How well do first-principles methods describe Zr6FeSb2 (P-62m)?

Lattice constant c: calculated: r2SCAN meta-GGA 3.614 Å | expt.: 3.663 Å (polycrystal, powder XRD); 3.658 Å (polycrystal, powder X-ray diffraction)
Lattice constant a: calculated: r2SCAN meta-GGA 7.816 Å | expt.: 7.756 Å (polycrystal, powder X-ray diffraction)